ordered CdS$_{0.8}$Se$_{0.2}$ in R3m, #160 by PW91 => volume 26 Å³ per atom
SnSi$_{5}$Ge$_{6}$ in Pmm2, #25, ε_[100] = -0.5%, uniaxial by PET-OMat-S (machine-learned potential) => volume 23 Å³ per atom
K$_{2}$CoPdF$_{6}$ in P4/mmm, #123 by CHGNet 0.3.0 (machine-learned potential) => volume 15 Å³ per atom
Sb2O5 in P21/c, -1.6% biaxial strain in the (100) plane by PET-MAD-S 1.6 (machine-learned potential) => volume 11 Å³ per atom [observed: unstrained Sb2O5 (C2/c): volume 11.37 Å³/atom (diffraction)]
In4AlP2Sb3 in Imm2 by DFT (PBEsol) => volume 30 Å³ per atom
CoNiGeSi in P2$_{1}$/m, #11, +1% isotropic strain within the (010) plane by revPBE => volume 13 Å³ per atom
Ir2Pd2GeSi in P3m1 by DFT (PBE) => volume 15 Å³ per atom
Pb$_{2}$HfSnO$_{6}$ in C2/m, #12 by r2SCAN meta-GGA => volume 14 Å³ per atom
B$_{2}$AsSb in P3m1, #156, -2.4% isotropic strain within the (0001) plane by PW91 => volume 16 Å³ per atom
SrPd$_{2}$As$_{2}$ in I4/mmm, #139 by PET-OMAD-S (machine-learned potential) => volume 19 Å³ per atom
Sn$_{2}$CGe in P3m1, #156 by DFT (PBE) => volume 23 Å³ per atom
WCr$_{2}$B$_{3}$ in Amm2, #38, +1% isotropic strain within the (001) plane by PET-OMat-S (machine-learned potential) => volume 9 Å³ per atom